According to r2SCAN+U, Ti<sub>5</sub>O<sub>8</sub> in Cmcm has an average volume per atom of 12.0 Å3/atom.
At the r2SCAN+rVV10 level, HgThMoSe6 in P1 shows a ΔE<sub>f</sub> of -0.94 eV/atom.
According to DFT-r2SCAN, LaF in C2 (remark: the magnetic order is undecided) has a total magnetic moment per atom of 0.01 Bohr magnetons per atom.
According to DFT-r2SCAN, Mn<sub>2</sub>Al<sub>9</sub> in P2<sub>1</sub>/c has a bulk modulus K of 92 GPa.
At the DFT-r2SCAN level, In<sub>2</sub>B<sub>3</sub> in C2/m shows a density ρ of 5.60 g/cc, an energy of cohesion of 4.64 eV/atom and a density of states at the Fermi level of 0.14 per eV per atom.
According to DFT-r2SCAN, the Be<sub>5</sub>B<sub>12</sub> (12-32) surface in R3m has a surface energy σ of 1.72 J/m2.
According to r2SCAN+rVV10, the (101) surface of NO2 in P21/m has a surface energy σ of 0.15 J/m2.
According to r2SCAN+rVV10, NiBBi in P-1 has a density ρ of 9.40 g/cc, a decomposition energy ΔE<sub>d</sub> (compound minus competing phases) of 76 meV per atom, an energy of cohesion of 4.68 eV/atom and a density of states at the Fermi level of 0.37 per eV per atom.
At the r2SCAN+U level, V<sub>3</sub>O<sub>4</sub> in I4<sub>1</sub>/amd shows a bulk modulus K of 197 GPa.
At the r2SCAN+rVV10 level, PtAu<sub>2</sub>O<sub>5</sub> in P2<sub>1</sub>/c shows a total magnetic moment per atom of 0.00 Bohr magnetons per atom.
According to DFT-r2SCAN, CuW<sub>2</sub>O<sub>6</sub> in P4mm has a density ρ of 7.05 g/cc, a decomposition energy ΔE<sub>d</sub> (compound minus competing phases) of 52 meV per atom, an energy of cohesion of 6.10 eV/atom and a density of states at the Fermi level of 0.07 per eV per atom.
According to DFT-r2SCAN, AuRuO<sub>2</sub> in Pmn2<sub>1</sub> has a ΔE<sub>f</sub> of -0.83 eV/atom.
According to DFT-HSE06, Hg<sub>2</sub>W<sub>9</sub>O<sub>27</sub> in P-62m has a density ρ of 7.61 g/cc and a decomposition energy ΔE<sub>d</sub> (compound minus competing phases) of 58 meV per atom.
According to DFT-PBEsol, Ni<sub>23</sub>P<sub>6</sub> in Fm-3m has a largest atomic magnetic moment of 0.55 μ_B, a magnetization of 0.00 T, a magnitude of the spin polarization at the Fermi level of 0.00 % and an energy of the lowest non-ferromagnetic order relative to the ferromagnetic state of -5 meV per magnetic atom.
At the PBEsol+DMFT at 600 K with a fixed double counting, paramagnetic level, Ti<sub>2</sub>MnGa in F-43m (double counting: fixed, bands: pbesol, kelvin: 600) shows a calculated paramagnetic-phase band gap from dynamical mean-field theory of 0.0 eV, a DMFT local moment m<sub>loc</sub> on long timescales of 1.09 μ_B and an instantaneous local moment (DFT+DMFT) of 2.48 μ_B.
According to r2SCAN+U, Ru<sub>2</sub>VO<sub>6</sub> in Pnnm has a density ρ of 6.23 g/cc and a decomposition energy ΔE<sub>d</sub> (compound minus competing phases) of 27 meV per atom.
At the DFT-r2SCAN level, V3Mn2C4 in P-3m1 shows an average volume per atom of 9.4 Å3/atom.
According to DFT-r2SCAN, the hexagonal Ni<sub>2</sub>P (10-11) surface (nonmagnetic calculation) has an E<sub>vac</sub> − E<sub>F</sub> of 4.76 eV.
At the DFT-r2SCAN level, Li<sub>3</sub>CaMnN<sub>3</sub> in R-3 shows a largest atomic magnetic moment of 1.62 μ_B, a magnetization of 0.00 T and an energy of the lowest non-ferromagnetic order relative to the ferromagnetic state of -93 meV per magnetic atom.
According to r2SCAN+rVV10, ZrWSe<sub>4</sub> in Pmmn has a density ρ of 7.16 g/cc, a decomposition energy ΔE<sub>d</sub> (compound minus competing phases) of 193 meV per atom, an energy of cohesion of 5.10 eV/atom and a density of states at the Fermi level of 0.39 per eV per atom.
According to DFT-r2SCAN, the (310) surface of V3Mn4Ga in Im-3m has a surface energy σ of 2.15 J/m2.
According to DFT-PBEsol, LiFe<sub>3</sub>PdGa<sub>3</sub>Al<sub>2</sub> in P4/nmm (remark: the magnetic order is undecided) has a total magnetic moment per atom of 0.14 Bohr magnetons per atom.
According to the learned potential PET-OMATPES, at its own relaxed structure and not DFT's, CrVO<sub>4</sub> in Cmm2 has an equilibrium volume predicted by a machine-learned interatomic potential of 9.84 Å3/atom, a ML-potential energy of formation for structures optimised with the same potential of -2.458 eV/atom and a MLIP energy above competing phases (MLIP-relaxed structures) of 12 meV per atom. As measured, CrVO4 (Cmcm) has a volume of 11.38 Å³/atom (diffraction).
According to DFT-r2SCAN, Sr<sub>2</sub>CuNiCoFeN<sub>4</sub> in P-1 has a density ρ of 5.23 g/cc, a decomposition energy ΔE<sub>d</sub> (compound minus competing phases) of 121 meV per atom and an energy of cohesion of 4.39 eV/atom.